First-principles data

Ti₃Hf₂C₂N₃ [I4/mmm], P atom occupying a C lattice site, 25% P substitution | SCAN | density of states within about 0.4 eV of the Fermi level 0.366 states/eV per atom
Ag(110) surface, 17.6 Å slab | SCC-DFTB (tight binding) | density of states within about 0.2 eV of the Fermi level 0.344 states/eV per atom
Sn₂SSe₃ [P2/m], P atom occupying a S lattice site, sublattice concentration 1/4 | DFT-LDA (remark: doubtful: the moment doesn't fit the electron count, so bands are partly filled on this k-mesh) | net spin moment of the cell 0.806 μB | largest spin moment on one atom 0.401 μB
GeSi5N8 [I-4], neutral N vacancy (next to 1 Ge and 2 Si), 28-atom cell | PBEsol+D3(BJ) | net spin moment of the cell 1 μB | largest spin moment on one atom 0.314 μB
GaAl(10-10) surface [R-3m], 10.0 Å slab | RPBE (remark: doubtful: it includes the strain energy of another functional's geometry) | surface energy 0.5 J/m²
WMoS₂Te₂ [Cm] | rev-vdW-DF2 | mean electron mass 0.56 electron masses
V2CoNiSi2 [P-4m2] | DFT (PBE) | largest spin moment on one atom 0.284 μB
chalcopyrite AgGaSe2 [I-42d] | DFT-LDA | volume 24 Å³ per atom [experimental value: volume = 24.26 Å³/atom (diffraction)]
MnNbO₄(100) surface [I-4m2], 3.9 Å slab | DFT (PBE) | ionization potential 6.6 eV
InAlSb₂(11-20) surface [P3m1], 8.9 Å slab | DFT-LDA | electron affinity 4.1 eV
W₃Mo₂ [C2/m] | DFT-LDA | lattice constant a 12.93 Å | lattice constant b 4.429 Å | lattice constant c 2.709 Å | density 16.07 g/cm³ | mean distance to the nearest neighbour 2.709 Å | β of the conventional cell 97.99 °
Ta₃NbAs₄O₂₀ [Pm] | DFT (PBE) | volume 16 Å³ per atom
Nb5Sb4 [I4/m], (001) surface, 7.1 Å film | DFT (PBE) | density of states within about 0.2 eV of the Fermi level 0.870 states/eV per atom
CdMg3S3Te [P3m1], neutral S vacancy (next to 3 Cd and 1 Mg), 32-atom cell | mBJ | theoretical widest gap near the Fermi level 1.740 eV | theoretical gap between filled and empty levels 1.740 eV
In₂Al₃GaN₆ [Cm] | PBEsol+D3(BJ) | mean electron mass 0.19 electron masses
B2 HfRu [Pm-3m] | DFT (PBE) | lattice constant a 3.241 Å | density 13.63 g/cm³ | mean distance to the nearest neighbour 2.807 Å | mean distance from Hf to its 8 nearest neighbours 2.807 Å [experimental value: a = 3.225 Å (diffraction)]
Ti [P6/mmm], neutral Ti vacancy (14-fold site), 36-atom cell | DFT (PBEsol) | density of states within about 0.4 eV of the Fermi level 1.220 states/eV per atom
HfZrSn₂S₄Se₄ [C2/m] | r²SCAN+rVV10 | shear modulus (Hill average) 19.43 GPa | Young's modulus (Hill average) 48.83 GPa | Poisson's ratio (Hill average) 0.256
ScAlO₃ [R3c] | PW91 | energy of formation -3.3 eV per atom
Co, (0001) film, about 8 Å thick, with Ni for the outermost Co | DFT (PBE) | net moment 1.2 μB per atom
MgZnSi₂N₄ [Pc] | DFT (PBEsol) | energy of formation -1.1 eV per atom
MnFePtNi [P4mm] | DFT (PBEsol) | density of states within about 0.4 eV of the Fermi level 0.923 states/eV per atom | spin polarisation near the Fermi level -27.00 % | largest spin moment on one atom 3.330 μB
Hg₃STe₂(11-20) surface [P3m1], 6.7 Å slab | DFT (PBEsol) | mean distance to the nearest neighbour 2.643 Å | distance between the film's outermost nuclei 5.068 Å | shortest distance between two atoms 2.479 Å
InAl₂NP₂(11-20) surface [P3m1], 5.6 Å slab | DFT (PBE) | electron affinity 4.5 eV
NaCaLaI6 [P312], (11-20) surface, 7.9 Å film | DFT (PBE) | electron affinity 3.9 eV
vacancy-ordered double perovskite Rb2PdCl6 [Fm-3m] | DFT (PBEsol) | lattice constant a 9.812 Å | density 3.446 g/cm³ | mean distance to the nearest neighbour 2.575 Å | shortest distance between two atoms 2.318 Å [experimental value: a = 9.87 Å (cubic)]
Co₂NiSi₆(100) surface [I4/mmm], 5.6 Å slab | DFT (PBEsol) | work function 4.9 eV
SnGe₄C(11-20) surface [P3m1], 5.8 Å slab | DFT (PBE) | density of states within about 0.2 eV of the Fermi level 0.271 states/eV per atom
YScGaN3 [P3m1], Pb substituting for Ga, 1 in 4 | MACE-MPA-0 (machine-learned potential) | substitution energy 3.0 eV
Ge₂SbGaTe₅ [P3m1], Cd atom occupying a Ga lattice site, sublattice concentration 1/4 | DFT (PBEsol) (remark: doubtful: it includes the strain energy of another functional's geometry) | substitution energy 0.0 eV
β-Sn | DFT-LDA | volume 26 Å³ per atom [experimental value: volume = 27.05 Å³/atom (diffraction)]
Pb₂TeS [P4/mmm] | DFT (PBEsol) | volume 30 Å³ per atom